Computed values

tricobalt tetraoxide (Co3O4) [Fd-3m, #227]; LDA; E_form: -1.4 eV atom⁻¹ [measured: formation enthalpy -891 kJ/mol]
KFeSSe [Cc, #9], (001)-plane biaxial strain: +1.2%; PBEsol (remark: not the ground state); mean atomic volume: 24 Å³ per atom
Mn-Fe-Pt-Ni compound MnFePtNi9 [Amm2, #38], (001)-plane biaxial strain: -1.2%; PBEsol; d_max from Pt to its first coordination shell: 2.579 Å; lattice strain perpendicular to the (001) planes: 0.995 %
ordered Ga0.5Al0.5P [P3m1, #156], at 20 gigapascals; LDA; lattice constant a: 3.617 Å; cell parameter along the c axis: 5.994 Å; density: 3.880 g/cm³; mean nearest-neighbor separation: 2.223 Å
half-Heusler ZrNiSn [F-43m], +1% biaxial strain in the (001) plane; LDA (remark: without LO-TO splitting); highest phonon wavenumber at q = 0 (without LO–TO splitting): 227 cm^-1
PdCoGeSi [P4mm, #99]; AM05; magnetic moment: 0.0 μB/atom
rhenium boride Re3B [Cmcm, #63], at 20 gigapascals; PBEsol; mean atomic volume: 12 Å³ per atom [measured: Re3B (Cmcm) at ambient pressure: volume 12.21 Å³/atom (diffraction)]
In2PBi [R3m]; r²SCAN; density of electronic states g(E) within roughly 0.2 eV on either side of the Fermi level: 0.106 states/eV per atom
W2CoAl5 [P4/mmm]; PBE; theoretical Eg: 0.0 eV
neodymium rhodium carbide NdRh3C [Pm-3m, #221], (001)-plane biaxial strain: -0.75%; revPBE (remark: doubtful); density of electronic states g(E) within roughly 0.2 eV on either side of the Fermi level: 0.175 states/eV per atom
ordered Mg0.75Zn0.25F2 [C2/m, #12]; SevenNet-l3i5 (machine-learned potential); E_form: -3.3 eV atom⁻¹
3R-tungsten disulphide [R3m, #160]; PBE+D3(BJ); mean atomic volume: 17 Å³ per atom [measured: volume 17.74 Å³/atom (diffraction)]